r2SCAN+DMFT on the frontier bands at 600 K, paramagnetic gives layered LiVO2 (bands: r2scan, kelvin: 600) a paramagnetic gap from DMFT on the frontier bands of 2.2 eV and a long-lived local moment along one axis from paramagnetic DMFT on the frontier bands of 2 μB.
PBEsol+DMFT on the frontier bands at 600 K, paramagnetic predicts that VBr3 (R-3) (kelvin: 600) has a paramagnetic gap from DMFT on the frontier bands of 1.7 eV, a long-lived local moment along one axis from paramagnetic DMFT on the frontier bands of 2 μB and a z component of the instantaneous local moment in frontier-band DMFT of 2 μB.
r2SCAN+DMFT on the frontier bands at 600 K, paramagnetic gives Sr2CaRuO6 (P21/c) (bands: r2scan, kelvin: 600) a paramagnetic gap from DMFT on the frontier bands of 1.6 eV and a long-lived local moment along one axis from paramagnetic DMFT on the frontier bands of 2 μB.
r2SCAN+DMFT on the frontier bands at 600 K, paramagnetic gives Sr2NiNbO6 (P4/m) (bands: r2scan, kelvin: 600) a paramagnetic gap from DMFT on the frontier bands of 0.0 eV, a long-lived local moment along one axis from paramagnetic DMFT on the frontier bands of 0.7 μB and a z component of the instantaneous local moment in frontier-band DMFT of 1.02 μB.
r2SCAN+DMFT on the frontier bands at 600 K, paramagnetic predicts that alpha-AgF2 (Pbca) (bands: r2scan, kelvin: 600) has a paramagnetic gap from DMFT on the frontier bands of 1.7 eV, a long-lived local moment along one axis from paramagnetic DMFT on the frontier bands of 1 μB and a z component of the instantaneous local moment in frontier-band DMFT of 0.99 μB. Experiment gives AgF2 (alpha-AgF2, Pbca) a band gap of 2.2 eV (ceramic, spectroscopic ellipsometry).
r2SCAN+DMFT on the frontier bands at 600 K, paramagnetic predicts that BaRu2O7 (C2) (bands: r2scan, kelvin: 600) has a paramagnetic gap from DMFT on the frontier bands of 2.4 eV, a long-lived local moment along one axis from paramagnetic DMFT on the frontier bands of 2 μB and a z component of the instantaneous local moment in frontier-band DMFT of 1.97 μB.